compound; symmetry; case; functional; remark; result; experiment
Mo1 S3 Te1 W1; -; atomically thin sheet; GLLB-SC; -; theoretical Eg 1.89 eV; -
Bi2 O2 Te1; I4/mmm, No. 139; +1.5% shear strain between [100] and [001]; HSE12s; -; theoretical Eg 0.27 eV; -
C49 ZrSi2; -; -; HSE; -; volume 16.5 Å³ per atom; volume 16.71 Å³/atom (diffraction)
CdMgTiSe4; I-4; -; SG4; -; harmonic average of the effective mass of holes over crystal directions 0.952 m₀; -
Ag2 Hg1 Pd4; Immm, No. 71; -; PBEsol+DMFT; -; "largest paramagnetic-state d-shell local moment at long times 0.020 μB; max. d-shell μ_inst 0.561 μB; quasi-particle mass in units of the bare band mass 1.017"; -
La2 Mg1 O5 Sr1; Immm, No. 71; -; GGA-PBEsol; -; "harmonic average of the effective mass of holes over crystal directions 1.585 m₀; G_VRH 40.74 GPa; Young's modulus (Voigt–Reuss–Hill average) 109.3 GPa; νH 0.341; longitudinal wave velocity of the polycrystalline aggregate 5.371 km s⁻¹"; -
C1 Mn1 N2; P6_3/mmc, No. 194; -; GGA-PBEsol; not the ground state; volume 11.1 Å³ per atom; -
Ag1 Pt1 Sn6; R-3, No. 148; -; PET-OMAD-S (machine-learned potential); -; incompressibility 62 GPa; -
KRbSn2O3; R-3m; -; GGA-PBEsol; -; CBM effective mass 0.26 m₀; -
Pd3 V1; P6_3/mmc, No. 194; -; HSE; -; theoretical Eg 0.00 eV; -
N2 Nb1 Ti1 Zr1; R3m, No. 160; -; PET-OMat-S (machine-learned potential); -; "C44 90.52 GPa; νH 0.302; longitudinal wave velocity of the polycrystalline aggregate 7.134 km s⁻¹; speed of sound (shear waves, polycrystal) 3.800 km s⁻¹; elastic-constant Debye temperature TD 539.7 K"; -
Au1 Sb1 Sn1; P-43m, No. 215; -; LDA; doubtful: it includes the strain energy of another functional's geometry; energy per atom referenced to the F-43m atomic arrangement 3.764 meV/atom; -
Bi2 C1 F2; P-3m1, No. 164; on the lattice of Y2CF2; GGA-PBEsol; -; incompressibility 183 GPa; -
Fe3CoNi4; P4/mmm; -; N12; -; magnetic moment per atom 1.44 μ_B/atom; -
Ag2InGaSe4; I-4; -; GGA-PBEsol; -; volume 26.8 Å³ per atom; -
Cr2OSBr2; Pmmn; at 1 GPa; r²SCAN; -; largest on-site spin moment 2.747 μB; -
Fe1 Ni3; P6_3/mmc, No. 194; -; GGA-PBEsol; -; magnetic moment per atom 1.15 μ_B/atom; Fe1 Ni3 (Pm-3m): saturation moment per atom 1.183 μB (magnetic induction)
C14H24Si2; C2/m, No. 12; -; r2SCAN+rVV10; -; heat of formation -0.14 eV per atom; -
F1 K2 N2; C2/m, No. 12; -; PET-MAD-S 1.6 (machine-learned potential); -; "G_VRH 13.90 GPa; Young's modulus (Voigt–Reuss–Hill average) 35.40 GPa; νH 0.274; longitudinal wave velocity of the polycrystalline aggregate 4.423 km s⁻¹; speed of sound (shear waves, polycrystal) 2.469 km s⁻¹; elastic-constant Debye temperature TD 310.9 K"; -
Sc1 Si1 Te3; P-31m, No. 162; -; LDA; doubtful: the gap is so narrow that the bands may be inverted; harmonic average of the effective mass of holes over crystal directions 0.278 m₀; -
Al4 Au2 Sc3; C2/m, No. 12; -; HSE; -; theoretical Eg 0.00 eV; -
hafnon (HfSiO4); -; +1% uniaxial strain along [001]; HSE; -; "theoretical minimum direct band gap 7.652 eV; energy difference ΔE with respect to the unstrained lattice 1.296 meV/atom; applied uniaxial stress (σ > 0 for tension) 4.040 GPa"; -
Nb2MoSe4Te2; P3m1; -1.5% uniaxial strain along [1-100]; rev-vdW-DF2; -; volume 23.6 Å³ per atom; -
Cd2 Hg6 S5 Se3; P3m1, No. 156; on the lattice of Mg2Hg6S5Se3; r²SCAN; -; "mean nearest-neighbor separation 2.566 angstrom; average nearest-neighbor distance at the 4-coordinate Cd site 2.567 angstrom"; -
Co1 Li4 N2; Immm, No. 71; -; r²SCAN; doubtful: two programs disagree under PBEsol; largest on-site spin moment 2.224 μB; -
Rh3Ag2In; P4/mmm; -; r²SCAN; -; "C13 148.7 GPa; C33 174.3 GPa; C44 101.6 GPa; largest on-site spin moment 1.065 μB; νH 0.364"; -
Au1 Ca1 Cu1 La1; F-43m, No. 216; -; PET-OMAD-S (machine-learned potential); -; "G_VRH 21.93 GPa; Young's modulus (Voigt–Reuss–Hill average) 58.48 GPa; C11 83.96 GPa; C12 45.72 GPa; C44 24.03 GPa; νH 0.333"; -
Fe1 Nb1 Sb1; P6_3mc, No. 186; -; r²SCAN; doubtful: the gap is so narrow that the bands may be inverted; harmonic average of the effective mass of holes over crystal directions 0.358 m₀; -
C12H10Cl2HgN2O4; P-1, No. 2; -; SevenNet-0+D3(BJ) (machine-learned potential); doubtful: it relaxed to a cell whose proportions differ from the given one's by over 8%; heat of formation -0.42 eV per atom; -
Mg2 N4 Si1 Sn1; I-42m, No. 121; +1% uniaxial strain along [001]; r²SCAN; -; "optical absorption threshold at 10 per micron 3.859 eV; optical reflectivity at a wavelength of 589 nm 16.31 %; refractive index at a wavelength of 589 nm 2.355; Im(ñ) at 589 nm 0.000; refractive index at a wavelength of 193 nm 2.282; Im(ñ) at 193 nm 1.028"; -
K1 La1 O6 Sn2; I-42m, No. 121; -; GGA-PBEsol; -; theoretical Eg 1.69 eV; -
Ge1 Ni3 Ru3 Si5; P4mm, No. 99; -; PET-OMat-S (machine-learned potential); -; heat of formation -0.41 eV per atom; -